First-principles data

[PET-OMat-S (machine-learned potential)] inverse perovskite Sc3InN: atomic volume = 17.9 Å³/atom; vs lab value: volume = 17.60 Å³/atom (diffraction)
[PET-OMat-S (machine-learned potential)] tetragonal HgBa2CoO4 [P4/mmm], uniaxial strain ε = -0.75% along [100]: elastic strain energy = 0.294 meV per atom, stress along the uniaxial loading direction (positive for tension) = -0.639 GPa
[DFT-PBE] B2 TiPd [Pm-3m]: atomic volume = 16.0 Å³/atom; vs lab value: volume = 16.08 Å³/atom (diffraction)
[MS2] trigonal TaSi2C3 [P3m1] (remark: doubtful: it includes the strain energy of another functional's geometry): ΔE_f = 0.62 eV/atom
[DFT-PBEsol] cubic LiAg2Cd [Fm-3m]: atomic volume = 16.9 Å³/atom
[DFT-PBEsol] rhombohedral MgZnO2 [R-3m], -1.5% biaxial strain parallel to (0001): static dielectric constant = 14.9
[PET-OMAD-S (machine-learned potential)] TaNbVC2 [R3m]: atomic volume = 11.7 Å³/atom
[DFT-PBE] rock-salt NbC [Fm-3m], +2.25% biaxial strain in the (001) plane: atomic volume = 11.6 Å³/atom; vs lab value: unstrained NbC (Fm-3m): volume = 11.16 Å³/atom (diffraction)
[SevenNet-0 (machine-learned potential)] Ge3Si2C [Imm2], -1.5% uniaxial strain along [001]: atomic volume = 17.7 Å³/atom
[PET-OMAD-S (machine-learned potential)] orthorhombic K5PS4Cl2 [Amm2]: ΔE_f = -1.30 eV/atom
[DFT-PBEsol] SnHfSiO6 [P2], -1% uniaxial strain along [010]: calculated bandgap = 3.49 eV
[GW (G0W0@PBE)] tetragonal Sc2AlN3 [I4/mmm]: calculated bandgap = 1.37 eV